When ordered Ge0.2Si0.8C (space group I-4) (uniaxial strain ∥ [110]: -3%) is calculated with LDA, the electron band mass is 0.30 m_0. We ran PBE0@PBE on TaYO4 (space group P-4m2) (under 12 GPa pressure) and found that its calculated smallest direct gap is 5.487 eV. As measured, TaYO4 (C2/c) at ambient pressure has a band gap of 5.0 eV (transmittance).